Computed values

compound	symmetry	system	theory	remark	result	measured
YGaI	P-3m1, No. 164	-	r2SCAN+D3(BJ)	-	ΔH_f -1.4 eV/atom	-
Na3WO4	I-42m	-	TM	doubtful: a missing or small moment may come from starting with too little spin, or none	calculated electronic band gap 0.0 eV	-
GeSc2S2Te2	Pmm2	at 0.5 GPa	DFT (r2SCAN)	-	a-axis length 5.586 angstrom; lattice parameter b 5.677 angstrom; c-axis lattice parameter 11.08 angstrom; calculated density 4.555 g/cm^3; average distance from each atom to its closest neighbor 2.578 angstrom; avg. 1NN shell distance (Sc site) 2.786 angstrom	-
Ti₂InSi	P4/mmm, No. 123	on the lattice of Ti2InGa	DFT (PBEsol)	-	DOS near E_F (about ±0.2 eV) 0.611 states/eV per atom; ⟨v_F⟩ 3.244 10⁵ m/s; shear modulus (VRH average) 39.30 GPa; Hill-averaged Young's modulus 104.9 GPa; single-crystal elastic constant C11 200.6 GPa; single-crystal elastic constant C12 55.82 GPa	-
TaNb₂MoC₄	Cm, No. 8	+3.6% shear strain between [100] and [010]	DFT (r2SCAN)	-	average distance from each atom to its closest neighbor 2.177 angstrom; distance from niobium to the closest atom in its first coordination shell 2.171 angstrom; first-shell Nb bond distance (max.) 2.331 angstrom	-
Cd₂SnO₄	Fddd, No. 70	-	DFT (r2SCAN)	-	ΔH_f -1.4 eV/atom	-
Cu₂CrSiSe₄	Pmn2₁, No. 31	+2.4% biaxial strain in the (100) plane	DFT (PBEsol)	-	average volume per atom 21 Å³ per atom	-
In2GaSbN4	Amm2	-	DFT (LDA)	doubtful: it includes the strain energy of another functional's geometry	ΔH_f 0.0 eV/atom	-
Hg2MgTe3	P-3m1	-	hybrid DFT (HSE06)	-	lowest q = 0 optical phonon frequency ν_opt (minus sign if imaginary) -63.80 cm^-1	-
Na₂CaMnP₂O₈	P-3m1, No. 164	-	hybrid DFT (HSE06)	-	ΔH_f -2.5 eV/atom	-
Cd4SeSPo2	Aem2	-	hybrid DFT (HSE06)	-	average volume per atom 32 Å³ per atom	-
Ag₂FeSnS₄	Fmm2, No. 42	-	DFT (PBEsol)	-	ΔH_f -0.2 eV/atom	Ag2FeSnS4 (I-42m): formation enthalpy = -330.2 kJ/mol (298 K, solid-state EMF)